DFT results

NbSiC2 (P3m1) by PET-OMAD-S (machine-learned potential) -> elastic constant C44 35.68 GPa, Poisson's ratio (Hill average) 0.344, longitudinal speed of sound in a polycrystal 7.607 km/s, transverse speed of sound in a polycrystal 3.705 km/s, elastic Debye temperature 538.5 K
NdLaB4C4 (P4/m) by MACE-MPA-0 (machine-learned potential) -> elastic constant C44 67.45 GPa, Poisson's ratio (Hill average) 0.283, longitudinal speed of sound in a polycrystal 7.751 km/s, transverse speed of sound in a polycrystal 4.266 km/s, elastic Debye temperature 632.7 K
Cd2GeSiO6 (R3) by SevenNet-0 (machine-learned potential) -> elastic constant C44 26.12 GPa, Poisson's ratio (Hill average) 0.360, longitudinal speed of sound in a polycrystal 5.876 km/s, transverse speed of sound in a polycrystal 2.748 km/s, elastic Debye temperature 410.8 K
MoWTaN3 (R3) by PET-MAD-S 1.6 (machine-learned potential) -> elastic constant C44 123.2 GPa, Poisson's ratio (Hill average) 0.287, longitudinal speed of sound in a polycrystal 5.929 km/s, transverse speed of sound in a polycrystal 3.242 km/s, elastic Debye temperature 494.1 K
SnN (Fm-3m) by DFT-PBEsol -> elastic constant C44 51.36 GPa
Ga2InSbN4 (P-42m) by SevenNet-l3i5 (machine-learned potential) -> elastic constant C44 25.60 GPa
wurtzite AlP (P63mc) by GFN1-xTB (tight binding) -> elastic constant C44 30.78 GPa, Poisson's ratio (Hill average) 0.273, Vickers hardness (empirical estimate) 5.596 GPa, longitudinal speed of sound in a polycrystal 7.278 km/s, transverse speed of sound in a polycrystal 4.070 km/s, elastic Debye temperature 485.0 K; vs lab value: AlP (F-43m): microindentation hardness = 5.5 GPa, Debye temperature = 687 K (300 K)
Cu (Fm-3m) by DFT-r2SCAN -> elastic constant C44 89.62 GPa, Poisson's ratio (Hill average) 0.345, longitudinal speed of sound in a polycrystal 5.100 km/s, transverse speed of sound in a polycrystal 2.482 km/s, elastic Debye temperature 367.1 K; vs lab value: C44 = 75.3 GPa, Poisson's ratio = 0.36 (>99.95% purity), longitudinal speed of sound = 5.01 km/s (298 K), transverse speed of sound = 2.325 km/s (polycrystal, 295 K), Debye temperature = 345 K (calorimetric)
hexagonal WSi2 (P6222) by PET-OMat-S (machine-learned potential) -> elastic constant C44 121.8 GPa
NbNaSe2 (P63/mmc) by PET-OMAD-S (machine-learned potential) -> elastic constant C44 31.53 GPa
HfAl2BaO6 (P4/mmm) by MACE-MPA-0+D3(BJ) (machine-learned potential) -> elastic constant C44 99.31 GPa, Poisson's ratio (Hill average) 0.280, longitudinal speed of sound in a polycrystal 6.570 km/s, transverse speed of sound in a polycrystal 3.629 km/s, elastic Debye temperature 547.7 K
SnCu2GeO6 (R3) by DFT-PBEsol -> elastic constant C44 52.60 GPa, largest spin moment on one atom 0.653 μB
BaO (P4/nmm), at the lattice parameters of PbO by optB88-vdW -> elastic constant C44 17.54 GPa
RuWN2 (P63/mmc) by PET-OMat-S (machine-learned potential) -> elastic constant C44 27.26 GPa
NbKS3 (R3m) by DFT (LDA) -> elastic constant C44 14.43 GPa, Poisson's ratio (Hill average) 0.355, longitudinal speed of sound in a polycrystal 5.340 km/s, transverse speed of sound in a polycrystal 2.529 km/s, elastic Debye temperature 301.1 K
NiFe2Ir (P3m1) by MACE-MPA-0 (machine-learned potential) -> elastic constant C44 52.26 GPa, Poisson's ratio (Hill average) 0.354, longitudinal speed of sound in a polycrystal 4.783 km/s, transverse speed of sound in a polycrystal 2.273 km/s, elastic Debye temperature 325.7 K
In3GaSe4 (P3m1) by PET-OMAD-S+D3(BJ) (machine-learned potential) -> elastic constant C44 9.65 GPa, Poisson's ratio (Hill average) 0.304
NbAs (I41md) by AM05 -> elastic constant C44 92.37 GPa, Poisson's ratio (Hill average) 0.271, longitudinal speed of sound in a polycrystal 6.148 km/s, transverse speed of sound in a polycrystal 3.444 km/s, elastic Debye temperature 441.3 K; vs lab value: Debye temperature = 450 K (Weyl semimetal phase, single crystal, calorimetric, thermal relaxation calorimetry)
MoWS2Te2 (P-6m2) by PBE+D3(BJ) -> elastic constant C44 26.66 GPa, Poisson's ratio (Hill average) 0.207
ZnBa2B6O12 (R-3) by SevenNet-0 (machine-learned potential) -> elastic constant C44 10.61 GPa, Poisson's ratio (Hill average) 0.315, longitudinal speed of sound in a polycrystal 4.782 km/s, transverse speed of sound in a polycrystal 2.485 km/s, elastic Debye temperature 361.1 K
Bi6Te5Se (P3m1) by PET-OMAD-S+D3(BJ) (machine-learned potential) -> elastic constant C44 39.23 GPa
Al2CO (R3m) by SevenNet-l3i5 (machine-learned potential) -> elastic constant C44 60.55 GPa
Fe (Fm-3m) by DFT (LDA) (remark: doubtful) -> elastic constant C44 279.9 GPa, Poisson's ratio (Hill average) 0.256, longitudinal speed of sound in a polycrystal 7.970 km/s, transverse speed of sound in a polycrystal 4.563 km/s, elastic Debye temperature 709.5 K; vs lab value: Fe (Im-3m): Poisson's ratio = 0.291 (treated as isotropic solid), longitudinal speed of sound = 5.95 km/s (polycrystal, 295 K), transverse speed of sound = 3.24 km/s (polycrystal, 295 K); Fe (bcc, Im-3m): Debye temperature = 457 K (0 K, calorimetric)
Tl2As2HfS6 (P-3) by PET-MAD-S 1.6 (machine-learned potential) -> elastic constant C44 9.92 GPa, Poisson's ratio (Hill average) 0.298, longitudinal speed of sound in a polycrystal 3.073 km/s, transverse speed of sound in a polycrystal 1.647 km/s, elastic Debye temperature 184.7 K